[PBEsol] alpha-cristobalite GeO2 [P41212], (110)-plane biaxial strain: +3%: V/N = 16 A^3/atom; vs observed: unstrained GeO2 (P42/mnm): volume 9.20 Å³/atom (diffraction)